Simulation summary

When a free-standing 2D crystal of BiSbSeTe2 (space group R3m, No. 160) (1L nanosheet) is calculated with HSE06@PBE, the computed smallest direct gap is 1.440 eV.
When a free-standing 2D crystal of Cd2Cl6Hg is calculated with HSE06@PBE, the ionization energy is 8.68 eV.
We ran Tersoff (force field) on ordered Si0.125Ge0.875 (space group P-43m, No. 215) and found that its volume is 22.3 Å³/atom.
We ran DFT (LDA) on a free-standing 2D crystal of O2PbSn (space group P4mm, No. 99) (1L nanosheet) (remark: doubtful) and found that its electron affinity is 2.10 eV.
We ran PBE+D3(BJ) on S3Se3Sn2V (space group Cm, No. 8) and found that its mean spacing of the layers is 5.753 Å.
We ran LAK on the (11-20) surface of C2SiZr (space group R3m, No. 160) (9.9 Å thick film) (remark: doubtful: it includes the strain energy of another functional's geometry) and found that its surface energy is 1.10 J/m2.
We ran DFT (r2SCAN) on a neutral missing Sb atom (site 1 of 2) in AgAlO12Sb4 (space group P2/m, No. 10) (36 atoms/cell) (remark: doubtful) and found that its density of states within about 0.4 eV of the Fermi level is 0.358 states/eV per atom.
When the (11-20) surface of CaTlScN2 (space group R3m) (6.8 Å film) is calculated with HSEsol, the ionization energy is 4.18 eV.
We ran PET-OMAD-S (machine-learned potential) on ordered SnS1.5Te0.5 (space group Pmc21, No. 26) (remark: doubtful: it includes the strain energy of another functional's geometry) and found that its formation energy is -0.31 eV/atom.
When a neutral missing Ge atom in ordered Ge0.5Si0.5C (space group P-6m2, No. 187) (36 atoms/cell) is calculated with r2SCAN+rVV10, the mean outward shift of the defect site's first shell of neighbours is -0.119 Å and the largest shift of a host atom is 0.119 Å.
We ran HSE03 on TiWO5 (space group Pmn21) and found that its computed band gap is 2.21 eV.
When ordered GaSb0.25As0.75 (space group P-43m, No. 215) is calculated with DFT (r2SCAN) (remark: doubtful: it includes the strain energy of another functional's geometry), the energy of mixing from GaSb and GaAs in the F-43m structure is 29.66 meV/atom.
We ran DFT-PBEsol on a Co substitutional on Cu in Cu3Sn (space group P63/mmc, No. 194) (Co doping level: 5.56%) (remark: doubtful) and found that its net spin moment of the cell is 0.389 μB and its largest spin moment on one atom is 0.315 μB.
We ran vdW-DF on Al3Ga2In3NP7 (space group Cm, No. 8) and found that its energy of mixing from In3Ga2Al3P8 and In3Ga2Al3N8 in the Cm structure is 85.49 meV/atom.
We ran DFT-PBEsol on the (11-20) surface of Pb2TeS (space group R-3m) (10.9 Å film) (remark: doubtful: the gap is so narrow that the bands may be crossed or inverted) and found that its computed band gap is 0.14 eV.
We ran PBE0@PBE on a free-standing 2D crystal of Br2GeLa2 (space group R-3m, No. 166) (layer count 3) and found that its computed band gap is 1.36 eV.
When the (11-20) surface of GaAlSbBi (space group R3m) (9.0 Å film) is calculated with DFT-PBEsol, the ionization energy is 4.49 eV.
When HfC (Fm-3m) is measured, the work function is 4.63 eV. When the (001) surface of rock-salt HfC (space group Fm-3m) (6.9 Å film) is calculated with DFT-PBEsol, the work function is 3.95 eV.
As measured, bulk TlInSe2 (TlSe type, I4/mcm) has a smallest direct gap of 1.36 eV (single crystal, forbidden direct transition fit, optical absorption). When the (101) surface of tetragonal TlInSe2 (space group I4/mcm) (5.2 Å film) is calculated with DFT (LDA), the computed smallest direct gap is 1.575 eV.
We ran hybrid DFT (HSE06) on GeO8Si2Sn (space group Cmmm, No. 65) and found that its computed widest gap near the Fermi level is 4.097 eV and its computed gap between filled and empty levels is 4.097 eV.
When the (11-20) surface of β-sodium disulfide (space group P63/mmc, No. 194) (6.7 Å thick film) is calculated with DFT (r2SCAN), the surface energy is 0.48 J/m2.
When the (110) surface of BO4Sb (space group I41/amd, No. 141) (8.9 Å thick film) is calculated with DFT (LDA), the electron affinity is 6.83 eV.
When the (010) surface of Ga2NbSb2Sc (space group Amm2, No. 38) (5.9 Å thick film) is calculated with DFT-PBEsol, the computed band gap is 0.00 eV.
We ran DFT-PBEsol on the (11-20) surface of C2NbSi (space group R3m, No. 160) (9.6 Å thick film) and found that its computed band gap is 0.00 eV.